First-principles data

## CaFe2O4-type In2SrO4, (001)-oriented surface
r²SCAN results
ionization potential: 5.57 eV

## monoclinic NbSnO4 (space group C2/c), (100)-oriented surface
r²SCAN results
ionization potential: 5.36 eV

## monoclinic GeSi2As3 (space group C2/m), (20-1)-oriented surface
r2SCAN+D4 results
ionization potential: 5.31 eV

## orthorhombic MgCu2SiSe3S (space group Pmn21), (010)-oriented surface
r²SCAN results
ionization potential: 5.16 eV

## monoclinic SrGa(HAsO4)(AsO4)·2H2O (space group P21), (10-2)-oriented surface
r2SCAN+rVV10 results
ionization potential: 6.71 eV

## Ag3SnTe3 (space group P21/c), (001) surface
r2SCAN+rVV10 results
ionization potential: 5.20 eV

## wolframite NbInO4, (010)-oriented surface
r2SCAN+rVV10 results
ionization potential: 7.34 eV

## rhombohedral TiSrO3 (space group R-3), (11-20)-oriented surface
r²SCAN results
ionization potential: 6.06 eV
measured: TiSrO3 (cubic perovskite, Pm-3m): ionisation energy 7.5 eV ((001) face, photoelectron spectroscopy)

## orthorhombic SnTi2CaO6 (space group Pmn21), (210)-oriented surface
r²SCAN results
ionization potential: 5.90 eV

## orthorhombic Ni3As2O8, (131)-oriented surface
r²SCAN results
ionization potential: 6.94 eV

## MgHfBr6 (space group R-3), (10-11) surface
r2SCAN+rVV10 results
ionization potential: 7.31 eV

## monoclinic Ga2Se3, (010)-oriented surface
r²SCAN results
ionization potential: 5.67 eV

## rhombohedral ZrRa4O6 (space group R-3c), (11-20)-oriented surface
r²SCAN results
ionization potential: 3.34 eV

## monoclinic U(C2O4)2·2H2O (space group C2/c), (100)-oriented surface
r2SCAN+rVV10 results
ionization potential: 5.34 eV

## orthorhombic BiO4N (space group Aem2), (100)-oriented surface
r²SCAN results
ionization potential: 8.50 eV

## CdIn2Ga2P4Se (space group R3m), (11-20) surface
r2SCAN+rVV10 results
ionization potential: 5.52 eV